{"formula": "tetragonal CuMgP", "sg": "P4/nmm", "xc": "r²SCAN", "volume per atom [Å³ per atom]": 15.0}
{"formula": "trigonal FeMn₂Ba₃O₉", "sg": "P3m1", "case": "+0.75% biaxial strain in the (0001) plane", "xc": "MACE-MPA-0 (machine-learned potential)", "remark": "doubtful", "volume per atom [Å³ per atom]": 13.2}
{"formula": "monoclinic Lu₅InN₆", "sg": "C2/m", "xc": "GGA-PBEsol", "electron effective mass m* [m_e]": 0.24}
{"formula": "tetragonal ordered AlP₀.₂As₀.₄Sb₀.₄", "sg": "I4̄m2", "case": "on the lattice of Ga5PAs2Sb2", "xc": "HSE06", "calculated minimum direct band gap [eV]": 1.522, "hole effective mass (harmonic mean over directions) [m_e]": 0.248}
{"formula": "tetragonal Pb₂CuAgBa", "sg": "P4/nmm", "xc": "r2SCAN+rVV10+SOC", "volume per atom [Å³ per atom]": 26.0}
{"formula": "rhombohedral HfMg₂GeO₆", "sg": "R3", "case": "R3 order with 46% unlike pairs", "xc": "HSE06", "calculated electronic band gap [eV]": 5.94}
{"formula": "rhombohedral Zn₂HgBeTe₄", "sg": "R3m", "xc": "HSE06", "calculated minimum direct band gap [eV]": 1.489, "hole effective mass (harmonic mean over directions) [m_e]": 0.271}
{"formula": "rhombohedral SrGeF₆", "sg": "R3̄", "xc": "HSE06", "volume per atom [Å³ per atom]": 17.6}
{"formula": "orthorhombic Nb₅TaN₆", "sg": "Amm2", "xc": "r²SCAN", "unit cell dimension a [Å]": 5.758, "length of lattice vector b [Å]": 2.951, "c lattice constant [Å]": 15.33, "D_calc [g/cm^3]": 9.300, "avg. NN distance rNN [Å]": 2.225}
{"formula": "cubic VRbN₂", "sg": "Fd3̄m", "case": "on the lattice of CsVN2", "xc": "GGA-PBEsol", "polycrystalline Poisson's ratio ν (Hill average)": 0.338, "longitudinal acoustic velocity (polycrystalline average) [km/s]": 6.265, "isotropic aggregate VS [km/s]": 3.098, "θD^el [K]": 396.6}
{"formula": "tetragonal Ag₇Fe", "sg": "I4/mmm", "xc": "r²SCAN", "net spin moment [μB per atom]": 0.00}
{"formula": "cubic InPd₃", "sg": "Pm3̄m", "xc": "LAK", "density of electronic states g(E) within roughly 0.2 eV on either side of the Fermi level [states/eV per atom]": 0.729, "average vF [10⁵ m/s]": 3.654}
{"formula": "orthorhombic In₂CuNaSe₄", "sg": "Fmm2", "xc": "GGA-PBEsol", "remark": "doubtful: the gap is so narrow that the bands may be crossed or inverted", "calculated electronic band gap [eV]": 0.06}
{"formula": "triclinic C₁₄H₁₄PtO₁₆", "sg": "P1̄", "xc": "rVV10", "remark": "without LO-TO splitting", "highest phonon wavenumber at q = 0 (without LO–TO splitting) [1/cm]": 3478}
{"formula": "tetragonal U₂PN₂", "sg": "I4/mmm", "xc": "GGA-PBEsol", "unit cell dimension a [Å]": 3.692, "c lattice constant [Å]": 10.97, "D_calc [g/cm^3]": 11.88, "avg. NN distance rNN [Å]": 2.377}
{"formula": "trigonal Mo₁₀Si₆C", "sg": "P3̄1m", "xc": "GGA-PBEsol", "density of electronic states g(E) within roughly 0.4 eV on either side of the Fermi level [states/eV per atom]": 0.780}
{"formula": "hexagonal CdS", "case": "+0.5% uniaxial strain along [1-100]", "xc": "Stillinger-Weber (force field)", "volume per atom [Å³ per atom]": 24.9, "expt.": "unstrained CdS (P63mc): volume = 25.12 Å³/atom (diffraction)"}
{"formula": "AgTaO3", "sg": "Pm-3m", "case": "on the lattice of KTaO3", "xc": "mTASK", "hole effective mass (harmonic mean over directions) [m_e]": 1.624}
{"formula": "wurtzite-derived β-GaCuO₂", "xc": "mBJ", "median optical transition energy [eV]": 6.084}
{"formula": "rhombohedral B₄P₃As", "sg": "R3m", "xc": "GGA-PBEsol", "volume per atom [Å³ per atom]": 12.0}
{"formula": "rhombohedral IrTe₆Br₃", "sg": "R3̄c", "xc": "r2SCAN+rVV10", "hole effective mass (harmonic mean over directions) [m_e]": 0.679}
{"formula": "rhombohedral ordered Cd₀.₂Hg₀.₄Zn₀.₄S", "sg": "R3m", "case": "at 2 GPa", "xc": "HSE06", "volume per atom [Å³ per atom]": 22.7}
{"formula": "tetragonal PtVNb₂", "sg": "P4₂/mmc", "case": "no spin", "xc": "HSEsol", "density of electronic states g(E) within roughly 0.4 eV on either side of the Fermi level [states/eV per atom]": 0.827, "energy relative to the solution obtained from ferromagnetic initial spins [meV per V atom]": 242.1}
{"formula": "orthorhombic FeLi₄N₂", "sg": "Immm", "xc": "r2SCAN+rVV10", "remark": "doubtful: this method may have relaxed the cell to another structure than the given one", "volume per atom [Å³ per atom]": 12.3}
{"formula": "tetragonal MoW₅", "sg": "P4/mmm", "xc": "rMS-RPBEl", "density of electronic states g(E) within roughly 0.2 eV on either side of the Fermi level [states/eV per atom]": 0.477}
{"formula": "tetragonal ordered Ta₀.₆₂₅Nb₀.₃₇₅", "sg": "P4/mmm", "case": "+1.5% biaxial strain in the (001) plane, other dimensions held", "xc": "r²SCAN", "density of electronic states g(E) within roughly 0.2 eV on either side of the Fermi level [states/eV per atom]": 1.434, "mean in-plane stress (negative in compression) [GPa]": 6.207}
{"formula": "trigonal PtSn₂VTe₈", "sg": "P3̄m1", "xc": "TM", "calculated electronic band gap [eV]": 0.00}
{"formula": "cubic Ni₇Mn", "sg": "Fm3̄m", "case": "at 4 GPa", "xc": "r²SCAN", "calculated electronic band gap [eV]": 0.00}
{"formula": "rhombohedral HgPd₄O₈", "sg": "R3̄m", "case": "on the lattice of Pd4ZnO8", "xc": "GGA-PBEsol", "density of electronic states g(E) within roughly 0.4 eV on either side of the Fermi level [states/eV per atom]": 0.635}
{"formula": "SrAgGe3", "sg": "I4mm", "xc": "GGA-PBEsol", "remark": "without LO-TO splitting", "highest phonon wavenumber at q = 0 (without LO–TO splitting) [1/cm]": 209}
{"formula": "cubic IrNbPb₂O₆", "sg": "Fm3̄m", "xc": "GGA-PBEsol", "calculated minimum direct band gap [eV]": 0.580}
{"formula": "cubic OsMoTa₂", "sg": "Fm3̄m", "xc": "GGA-PBEsol", "C44 [GPa]": 121.8, "polycrystalline Poisson's ratio ν (Hill average)": 0.285, "longitudinal acoustic velocity (polycrystalline average) [km/s]": 5.327, "isotropic aggregate VS [km/s]": 2.919, "θD^el [K]": 384.8}